[DFT (r2SCAN)] K1 O2 Rb1 Tl2 (Cm, #8): shortest Rb nearest-neighbour distance = 2.794 Å, longest Rb bond length in the first coordination shell = 2.847 Å
[AM05] Ag2 Hf1 Li1 Na1 S4 (P-42m, #111): computed bandgap = 1.8 eV
[WC] AuGaSe2 (P42/m): E_f = -0.3 eV/atom
[PET-OMat-S (machine-learned potential)] Ta2NbSi2 (P4/mbm): E_f = -0.6 eV/atom
[GAM] Hf2 O8 Ti1 Zr1 (C222, #21): E_f = -2.9 eV/atom
[WC] Ba1 Mg1 O1 Pb2 (P4/mmm, #123): elastic stiffness constant C33 = 137.6 GPa, elastic stiffness constant C44 = 14.33 GPa, Poisson's ratio (Voigt–Reuss–Hill average) = 0.295, v_L (polycrystal) = 3.328 km/s, transverse wave speed c_T in a polycrystalline solid = 1.794 km/s, Debye temperature derived from elastic moduli = 199.2 K
[hybrid DFT (HSE06)] As1 Cu1 F1 Sr1 (P4/nmm, #129), shear strain of +2.25% between the [100] and [001] directions: lowest zone-centre optic mode frequency (negative when imaginary) = 63.37 cm⁻¹
[DFT (r2SCAN)] Al1 Cu1 Ir1 Pt1 (F-43m, #216): electron-phonon coupling strength λ = 0.150, electronic mean free path at T = 300 K = 24.42 nm
[DFT (PBEsol)] Fe1 K1 O6 Y2 (R-3, #148) (remark: without LO-TO splitting): highest phonon wavenumber at q = 0 (without LO–TO splitting) = 683 cm⁻¹
[DFT (PBEsol)] Ge2 In1 Li1 O6 (R3, #146): electron effective mass m* = 0.26 m_e
[DFT (r2SCAN)] FePdCu2 (P4mm), -2% uniaxial strain along [100] (remark: without LO-TO splitting): highest phonon wavenumber at q = 0 (without LO–TO splitting) = 256 cm⁻¹
[CAM-B3LYP] As1 B2 Bi1 (P-4m2, #115), lattice parameters set to B2AsSb values: computed bandgap = 3.6 eV
[PET-OMat-S (machine-learned potential)] In1 O3 Sb1 (R3m, #160): lowest zone-centre optic mode frequency (negative when imaginary) = 128.8 cm⁻¹
[HSE12s+SOC] C1 N1 Nb2 Ta2 (P3m1, #156), biaxially strained by -1% in the (11-20) plane: atomic volume = 13 Å^3/atom
[HSE06+D3] C2F4 (P21/c), at 3 GPa: longest F bond length in the first coordination shell = 1.316 Å, volume strain ε_V = -15.41 %
[DFT (r2SCAN)] wurtzite GaP, biaxially strained by +1.5% in the (11-20) plane: lowest zone-centre optic mode frequency (negative when imaginary) = 85.46 cm⁻¹, average κ_L at 300 K = 94.42 W m⁻¹ K⁻¹, κ_L perpendicular to c at 300 K = 97.57 W m⁻¹ K⁻¹, κ_ph ∥ c at 300 K = 88.11 W m⁻¹ K⁻¹, Tr(κ_L)/3 at 300 K with zero isotopic mass variance = 102.6 W m⁻¹ K⁻¹ [measured: unstrained GaP (F-43m): thermal conductivity 77 W/(m K) (300 K, handbook value), thermal conductivity 110 W/(m K) (300 K); unstrained GaP (zincblende, F-43m): thermal conductivity 110 W/(m K) (298 K)]
[SevenNet-0 (machine-learned potential)] Ru4NiPt3P4 (P-43m): compression modulus = 248 GPa
[GW (G0W0@HSE06)] Ag2 Ba1 S4 Sn1 (I222, #23), -3.6% axial strain along [010] at fixed cross-section: computed smallest valence-to-conduction band gap at the same k-point = 2.434 eV
[PBEsol+DMFT] Ba2CuZnO4 (P4/mmm) (remark: doubtful: the run may have ended in a false, metastable or unconverged electronic or spin state): max. long-lived d moment (PM state) = 0.600 μ_B, maximum instantaneous local moment of a d shell = 0.879 μ_B
[DFT (r2SCAN)] N1 Ta1 (I41md, #109), biaxially strained by +0.8% in the (001) plane: atomic volume = 11 Å^3/atom [measured: unstrained N1 Ta1 (P6/mmm): volume 11.31 Å³/atom (diffraction)]
[DFT (PBEsol)] As2 Hg1 Na2 Rb2 (R-3m, #166) (remark: doubtful): direction-averaged hole mass m_h (harmonic mean) = 1.333 m_e
[vdW-DF] Al2 Co1 Ni3 (P2/m, #10) (remark: doubtful: it includes the strain energy of another functional's geometry): E_f = -0.4 eV/atom
[SOGGA] Zn5Ag3Al4 (Cm): computed bandgap = 0.0 eV
[hybrid DFT (HSE06)] VMo2 (P-3m1): DOS within ~0.2 eV of E_F = 0.471 states/eV per atom, average v_F = 7.261 10⁵ m/s